Computed values

When the (110) surface plane of orthorhombic OsRuB₄ in Pmm2 (4.9 Å thick layer) is calculated with DFT-r2SCAN, the density of states within about 0.2 eV of the Fermi energy is 0.377 states/eV per atom.
Measurements on C (P63/mmc) find a work function of 4.8 eV (film, 7 layers, Kelvin probe force microscopy in ultra-high vacuum). We ran rev-vdW-DF2 on a two-dimensional structure of 3R graphite (C) (3-layer) (remark: doubtful) and found that its E_vac − EF is 4.5 eV.
We ran DFT-PBE on the (110) surface plane of orthorhombic CaSeO₃ in Pnma (10.3 Å thick layer) and found that its γ_surf is 0.4 J/m2.
When In_Pb in tetragonal perovskite PbTiO₃ (25% In substitution) is calculated with DFT-HSE06 (remark: doubtful), the computed widest DOS gap near the Fermi level EF is 1.023 eV.
We ran PBE+D3(BJ) on I_S (next to 3 Re) in hexagonal SnReS₄ in P6̄m2 (site fraction 1/16) and found that its a-axis length is 3.447 Å, its lattice constant c is 11.80 Å, its doped-site bond distance d_avg, averaged over the 3 nearest neighbours is 2.786 Å and its per-atom volume change ΔV/V0 is 3.138 %.
When the (112̄0) surface plane of ilmenite KSbO₃ (8.1 Å thick layer) is calculated with PET-MAD-S 1.6 (machine-learned potential), the γ_surf is 0.8 J/m2.
When V_Sn× (site 3 of 3) in orthorhombic ordered Si₀.₅Sn₀.₅ in Imm2 (Si-rich environment, 30 atoms per supercell) is calculated with r2SCAN+SOC (remark: doubtful: it includes the strain energy of another functional's geometry), the E_f is 2.3 eV.
When the (110) surface plane of B2 LiPd (10.4 Å thick layer) is calculated with DFT-PBEsol, the density of states within about 0.2 eV of the Fermi energy is 0.366 states/eV per atom.
We ran DFT-PBEsol on a (001) film of IrGe (about 9 Å thick, with Ga for the outermost Ge) and found that its mean nearest-neighbour distance is 2.453 Å, its geometric thickness (center to center of the outermost atoms) is 7.904 Å and its distance from a substituent to the closest unsubstituted atom of the slab is 2.446 Å.
When V_N× (site 1 of 8) in monoclinic ordered Ge₀.₅Si₂.₅N₄ in Pm (28-atom cell, μi = μi(pure element)) is calculated with PET-OMat-S (machine-learned potential), the E_f is 4.6 eV.
When the (010) surface plane of orthorhombic Zn₂Al₃ in Immm (7.1 Å thick layer) is calculated with DFT-PBEsol, the density of states within about 0.2 eV of the Fermi energy is 0.471 states/eV per atom.
When Zr substituting for Nb in Ba4Nb2O9 in P63/m (1 in 4) is calculated with DFT-PBEsol, the total spin moment per cell is 1 μB and the largest on-site spin moment is 0.136 μB.
When the (010) surface plane of orthorhombic Sc₂GaN₃ in Immm (6.8 Å thick layer) is calculated with PET-OMAD-S (machine-learned potential), the γ_surf is 1.1 J/m2.
When monoclinic IrCu₅Al₄ in C2/m is calculated with DFT-PBE, the computed E_gap is 0.0 eV.
When rhombohedral TiTa₂NbC₄ in R3m is calculated with PET-OMAD-S (machine-learned potential), the cell volume per atom is 11 A^3/atom.
We ran DFT-PBE on monoclinic LaYTaNbO₈ in P2 (remark: doubtful: it includes the strain energy of another functional's geometry) and found that its ΔHf is -3.2 eV/atom.
When the (112̄0) surface plane of trigonal InAl₂Sb₃ in P3m1 (6.7 Å thick layer) is calculated with PBE0@PBE, the CBM depth below vacuum is 4.2 eV.
We ran rSCAN on the (010) surface plane of orthorhombic ordered Hf₀.₅Ti₀.₅O₂ in P2₁2₁2 (5.1 Å thick layer) (remark: doubtful: it includes the strain energy of another functional's geometry) and found that its γ_surf is 1.3 J/m2.
When HfTa2W3C6 in Pm is calculated with LDA (VWN), the density of states within about 0.4 eV of the Fermi energy is 0.362 states/eV per atom.
When the (100) surface plane of orthorhombic Ag₂NiSn in Pmn2₁ (9.1 Å thick layer) is calculated with DFT-PBEsol, the mean nearest-neighbour distance is 2.692 Å, the film thickness (nucleus to nucleus) is 7.137 Å and the shortest interatomic distance d_min is 2.565 Å.
When orthorhombic ordered W₀.₆Mo₀.₄ in Fmmm is calculated with DFT-PBEsol, the a-axis length is 3.145 Å, the lattice parameter b is 4.460 Å, the lattice constant c is 22.21 Å, the theoretical density is 15.85 g/cm^3, the mean nearest-neighbour distance is 2.716 Å and the shortest interatomic distance d_min is 2.709 Å.
We ran DFT-r2SCAN on Cl_Te (site 2 of 2) in rhombohedral ordered Cd₀.₄Zn₀.₆S₀.₆Te₀.₄ in R3m (site fraction 1/8) (remark: doubtful) and found that its energy of substitution is 0.5 eV.
We ran DFT-HSE06 on V_Ti× (site 1 of 2) in hexagonal SrTiO₃ in P6₃/mmc (30-atom simulation cell) (remark: doubtful) and found that its total spin moment per cell is 2 μB.
Measurements on InSe (P-6m2) find an optical gap of 1.9 eV (film, 2 layers, 300 K, photoluminescence). When a two-dimensional structure of epsilon-InSe (2-layer) is calculated with PBE+D3(BJ), the computed E_gap is 1.0 eV.